- CdIn3AsSe4 (space group C2221): r2SCAN+rVV10 static εr 11.2
- CF4 (space group I-43m): r2SCAN+rVV10 average volume per atom 13.2 Å^3/atom; vs observed: CF4 (C2/c): volume = 13.28 Å³/atom (diffraction)
- Na7SrMgPd (space group P4mm, No. 99): r2SCAN meta-GGA formation enthalpy -0.09 eV/atom
- Ce2O2Se (space group P-3m1), temperature: 300: Boltzmann equation in r2SCAN (remark: without scattering by spins) average lattice thermal conductivity at 300 K (r2SCAN) 7.3 W/(m·K), minimum over directions of the lattice thermal conductivity κl at 300 K from r2SCAN Boltzmann transport 7.04 W/(m·K), κL anisotropy (max/min) at 300 K from the r²SCAN phonon BTE 1.07
- FeZn3 (space group R-3m, No. 166), double counting: fixed, bands: r2scan, kelvin: 600: r2SCAN+DMFT at 600 K with a fixed double counting, paramagnetic, with an assumed rate for phonons S (DMFT, 600 K) -49 μV K⁻¹
- ZnWO4 (space group P2/c): r2SCANh average volume per atom 10.9 Å^3/atom; vs observed: volume = 11.03 Å³/atom (diffraction)
- Ga4SiO8 (space group C2/m): r2SCAN meta-GGA magnetic moment per atom 0.00 Bohr magnetons per atom
- Ca3Al2Sb4 (space group Pnnm, No. 58), temperature: 900, bands: hse06, carriers: holes, doping: 19: phonons at Γ and the response to a field (r2SCAN) εs (AMSET input) 18.1, effective polar phonon frequency in energy units 22 meV
- Ca2Ti3O8 (space group R-3m, No. 166): PBE0 (remark: without LO-TO splitting) highest phonon wavenumber at q = 0 (without LO–TO splitting) 693 cm-1
- HgBe4I10 (space group P1): r2SCAN meta-GGA clamped-ion permittivity ε∞ computed with the r2SCAN functional 2.83
- LiCaCuSiS4 (space group Pc, No. 7): r2SCAN meta-GGA average volume per atom 20.3 Å^3/atom
- hexagonal NbSi2(10-10) surface: GGA-PBEsol surface energy 2.46 J/m²